Computed values

| Formula | Space group | Case | Functional | Result | lab value |
|---|---|---|---|---|---|
| rock salt PbTe | Fm-3m | - | GGA-PBEsol | Debye temperature (elastic) 186.1 K | Debye temperature 125 K (cubic, single crystal) |
| TiTaCN | P4/mmm | - | GGA-PBEsol | Debye temperature (elastic) 694.5 K | - |
| WP | P-6m2 | - | GGA-PBEsol | Debye temperature (elastic) 473.2 K | WP (Pnma): Debye temperature 472 K (single crystal, calorimetric, low-temperature specific heat) |
| ScGaAl2N4 | P-42m | - | GGA-PBEsol | Debye temperature (elastic) 643.1 K | - |
| wurtzite ZnTe | P63mc | at 1.5 GPa | GGA-PBEsol | Debye temperature (elastic) 222.6 K | ZnTe (F-43m) at ambient pressure: Debye temperature 223 K |
| tetragonal CsHF2 | - | - | GGA-PBEsol | Debye temperature (elastic) 184.9 K | - |
| InGaAlN3 | P3m1 | - | GGA-PBEsol | Debye temperature (elastic) 545.9 K | - |
| LiBaAs | P63/mmc | - | LDA | Debye temperature (elastic) 285.2 K | - |
| YCu | Pm-3m | - | GGA-PBE | Debye temperature (elastic) 290.6 K | YCu (Pnma): Debye temperature 260 K (calorimetric, calorimetry 2-80 K) |
| NiRuAl | P3m1 | - | GGA-PBEsol | Debye temperature (elastic) 485.7 K | - |
| NaPb | P4/mmm | - | GGA-PBEsol | Debye temperature (elastic) 161.5 K | - |
| 3R-CuAlO2 | - | - | GGA-PBEsol | Debye temperature (elastic) 621.1 K; single-crystal elastic constant C11 301.6 GPa; single-crystal elastic constant C12 77.30 GPa; single-crystal elastic constant C13 96.45 GPa; single-crystal elastic constant C33 583.0 GPa; single-crystal elastic constant C44 39.36 GPa | - |